Simulation summary

Compound  Symmetry  experiment  Method  Result
rhombohedral Mg2PBr  R3m  -  vdW-DF-cx  elastic constant C33 34.23 GPa; elastic constant C44 6.40 GPa; Poisson's ratio νH in the Hill approximation 0.348
trigonal Te  P3121  C33 72.2 GPa (trigonal, adiabatic), C44 30.94 GPa (trigonal, single crystal, 298 K), Poisson's ratio 0.33 (hexagonal), longitudinal speed of sound 2610 m/s, transverse speed of sound 1.41 km/s (polycrystal, 98% dense, ultrasonic pulse-echo), Debye temperature 153 K (trigonal)  PBE  elastic constant C33 65.51 GPa; elastic constant C44 30.39 GPa; Poisson's ratio νH in the Hill approximation 0.213; polycrystalline P-wave velocity 2.623 km/s; polycrystalline transverse sound velocity 1.584 km/s; Debye temperature ΘD from the average sound velocity 160.0 K
hexagonal ordered W0.5Mo0.5N  P63/mmc  -  LDA  elastic constant C33 862.4 GPa; elastic constant C44 239.0 GPa
hexagonal diamond (C)  -  C (cubic, Fd-3m): transverse speed of sound 12.31 km/s (298 K, quasi-isotropic); C (diamond, Fd-3m): Poisson's ratio 0.068 (from Voigt-averaged single-crystal constants), Knoop hardness 8000 kgf/mm² (natural), longitudinal speed of sound 18 km/s (293 K)  LDA  elastic constant C33 1384 GPa; elastic constant C44 481.9 GPa; Poisson's ratio νH in the Hill approximation 0.072; Vickers hardness predicted by an empirical model 83.81 GPa; polycrystalline P-wave velocity 18.28 km/s; polycrystalline transverse sound velocity 12.41 km/s
rhombohedral KScPBr  R3m  -  PBE  elastic constant C33 58.47 GPa; elastic constant C44 15.43 GPa; Poisson's ratio νH in the Hill approximation 0.277; polycrystalline P-wave velocity 4.380 km/s; polycrystalline transverse sound velocity 2.434 km/s; Debye temperature ΘD from the average sound velocity 268.5 K
Zn2SSe  P3m1  -  LDA  elastic constant C33 151.9 GPa; elastic constant C44 23.10 GPa